Simulation summary

## L1₂-ordered Pt3Ag
DFT-HSE06 results
volume: 15.5 Å³/atom
measured: volume = 14.83 Å³/atom (diffraction)

## Sc5Co4In [P4/mmm]
DFT-r2SCAN results
elastic constant C13: 60.15 GPa
elastic constant C33: 147.8 GPa
elastic constant C44: 61.27 GPa
largest spin moment on one atom: 1.284 μB
orbital moment of the most magnetic element: 0.044 μB
Poisson's ratio (Hill average): 0.233

## Mg2Cd3SSe4 [Imm2]
DFT-PBEsol results
remark: doubtful
static permittivity: 9.0

## VW3C2N2 [P3m1]
PET-OMat-S (machine-learned potential) results
volume: 10.1 Å³/atom